DFT results

rhombohedral tetraaluminium tricarbide (R-3m); diffusion Monte Carlo on cohesion (with LDA's fixed nodes, against r²SCAN+rVV10); diffusion Monte Carlo correction to the cohesive energy -0.17 eV atom⁻¹
Zr2ZnN (P63/mmc); DFT (r2SCAN); V/N 16.3 A^3/atom
LaCoO3 (C2/c); hybrid DFT (HSE06); calculated minimum direct energy gap 2.61 eV; ρ 7.21 g/cc; energy relative to the most stable decomposition products 2 meV atom⁻¹ [measured: LaCoO3 (perovskite, R-3c): density 7.3 g/cm³ (from unit-cell volume); LaCoO3 (rhombohedral distorted perovskite, R-3c): band gap 0.6 eV]
Sc3In5TaO14 (P321); DFT (PBEsol); V/N 13.0 A^3/atom
Ag8Se (Cmmm); the RPA on formation and cohesion (on r²SCAN's orbitals); ΔEf^RPA 0.00 eV atom⁻¹; cohesive energy in the random-phase approximation 2.70 eV atom⁻¹
La6TaO12 (R-3); DFT (r2SCAN); highest magnetic moment on any atom 0.15 μ_B; μ_0M_s 0.04 T; absolute spin polarisation at the Fermi level 99 %; energy of the lowest non-ferromagnetic order relative to the ferromagnetic state 11 meV per magnetic atom
YTiSi (F-43m); DFT (r2SCAN); highest magnetic moment on any atom 1.38 μ_B; μ_0M_s 0.00 T; absolute spin polarisation at the Fermi level 0.00 %; energy of the lowest non-ferromagnetic order relative to the ferromagnetic state -9 meV per magnetic atom
Cu5Cr2O10 (P-1); r²SCAN+U; net spin moment 0.00 μB/atom
Th2PdSi3 (Fmmm); DFT (r2SCAN); formation energy from the elements -0.92 eV atom⁻¹
sodium rhenate(VII) (NaReO4) (P2_1/c); r²SCAN+rVV10; K0 19 GPa
α-sodium tetrahydroaluminate; hybrid DFT (HSE06); calculated band gap 5.78 eV
Ti3TaC4 (Pm-3m); the RPA on formation and cohesion (on r²SCAN's orbitals); cohesive energy in the random-phase approximation 7.20 eV atom⁻¹